Calculated properties

crystal, space group, method, result, observed
C4H14N2O7S2Zn, P-1, r2SCAN+rVV10, band gap pressure coefficient 79.0 meV/GPa; theoretical derivative of the band gap with respect to ln V -1.88 eV; theoretical hydrostatic deformation potential of the lowest direct gap (dE/d ln V) -2.43 eV; bulk modulus of elasticity 23.8 GPa, -
C2H6O, "Pc, no. 7", r2SCAN+rVV10, band gap pressure coefficient 331 meV/GPa; theoretical derivative of the band gap with respect to ln V -3.34 eV; theoretical hydrostatic deformation potential of the lowest direct gap (dE/d ln V) -3.55 eV; bulk modulus of elasticity 10.1 GPa, -
hexagonal rubidium zinc fluoride, -, r2SCAN, band gap pressure coefficient 48.9 meV/GPa; theoretical derivative of the band gap with respect to ln V -3.30 eV; theoretical hydrostatic deformation potential of the lowest direct gap (dE/d ln V) -3.30 eV; bulk modulus of elasticity 67.5 GPa, -
GaSb4F13, "I-4, no. 82", r2SCAN, band gap pressure coefficient -182 meV/GPa; theoretical derivative of the band gap with respect to ln V 4.07 eV; theoretical hydrostatic deformation potential of the lowest direct gap (dE/d ln V) 3.43 eV; bulk modulus of elasticity 22.4 GPa, -
Sn2Se3 (tin sesquiselenide), "Pnma, no. 62", r2SCAN+rVV10, band gap pressure coefficient -234 meV/GPa; theoretical derivative of the band gap with respect to ln V 4.39 eV; bulk modulus of elasticity 18.8 GPa, -
C6H10INO2, "P-1, no. 2", r2SCAN+rVV10, band gap pressure coefficient -16.3 meV/GPa; theoretical derivative of the band gap with respect to ln V 0.19 eV; theoretical hydrostatic deformation potential of the lowest direct gap (dE/d ln V) 0.21 eV; bulk modulus of elasticity 11.6 GPa, -
diaspore (aluminum oxyhydroxide), "Pnma, no. 62", r2SCAN, band gap pressure coefficient 85.3 meV/GPa; theoretical derivative of the band gap with respect to ln V -12.9 eV; theoretical hydrostatic deformation potential of the lowest direct gap (dE/d ln V) -12.9 eV; bulk modulus of elasticity 151 GPa, bulk modulus 145.3 GPa (ultrasonics by Haussühl)
Ba2VO4, "Pnma, no. 62", r2SCAN+U, "band gap pressure coefficient 2.2 meV/GPa; theoretical derivative of the band gap with respect to ln V -0.14 eV; theoretical hydrostatic deformation potential of the lowest direct gap (dE/d ln V) -0.19 eV; normalized volume derivative of the magnetic moment, (V/M)(dM/dV) 0.10; bulk modulus of elasticity 62.7 GPa", -
CaLa2S4, I-42d, r2SCAN, band gap pressure coefficient -42.0 meV/GPa; theoretical derivative of the band gap with respect to ln V 2.81 eV; theoretical hydrostatic deformation potential of the lowest direct gap (dE/d ln V) 1.77 eV; bulk modulus of elasticity 67.0 GPa, -
CaMg2SbAs, "P3m1, no. 156", r2SCAN+rVV10, band gap pressure coefficient -17.3 meV/GPa; theoretical derivative of the band gap with respect to ln V 0.85 eV; theoretical hydrostatic deformation potential of the lowest direct gap (dE/d ln V) -3.14 eV; bulk modulus of elasticity 49.3 GPa, -
K2TiTeS2, "Cmcm, no. 63", r2SCAN+rVV10, band gap pressure coefficient -39.3 meV/GPa; theoretical derivative of the band gap with respect to ln V 0.99 eV; theoretical hydrostatic deformation potential of the lowest direct gap (dE/d ln V) 0.99 eV; bulk modulus of elasticity 25.2 GPa, -
InGaSiF6, "P3m1, no. 156", r2SCAN, band gap pressure coefficient -254 meV/GPa; theoretical derivative of the band gap with respect to ln V 4.23 eV; theoretical hydrostatic deformation potential of the lowest direct gap (dE/d ln V) 4.23 eV; bulk modulus of elasticity 16.7 GPa, -
Sr2TaMoO6, I4/m, r2SCAN+U, "band gap pressure coefficient -14.8 meV/GPa; theoretical derivative of the band gap with respect to ln V 2.50 eV; theoretical hydrostatic deformation potential of the lowest direct gap (dE/d ln V) 1.74 eV; normalized volume derivative of the magnetic moment, (V/M)(dM/dV) 0.21; bulk modulus of elasticity 169 GPa", -
C9H6FNO3S, P-1, r2SCAN+rVV10, band gap pressure coefficient -100 meV/GPa; theoretical derivative of the band gap with respect to ln V 1.27 eV; theoretical hydrostatic deformation potential of the lowest direct gap (dE/d ln V) 1.27 eV; bulk modulus of elasticity 12.7 GPa, -
CaV2O4, "P1, no. 1", r2SCAN+U, "band gap pressure coefficient -9.4 meV/GPa; theoretical derivative of the band gap with respect to ln V 1.39 eV; theoretical hydrostatic deformation potential of the lowest direct gap (dE/d ln V) 1.55 eV; normalized volume derivative of the magnetic moment, (V/M)(dM/dV) 0.17; bulk modulus of elasticity 148 GPa", -
Sr2AgBi, "Fm-3m, no. 225", r2SCAN+rVV10, band gap pressure coefficient -28.5 meV/GPa; theoretical derivative of the band gap with respect to ln V 1.02 eV; theoretical hydrostatic deformation potential of the lowest direct gap (dE/d ln V) -1.16 eV; bulk modulus of elasticity 35.9 GPa, -